Calculated properties

According to r2SCAN+D4, hexagonal close-packed zirconium has a G-modulus of 41 GPa and a Young's modulus of 108 GPa. As measured, it has a shear modulus of 34.1 GPa (298 K) and a Young's modulus of 96.6 GPa (sound velocities).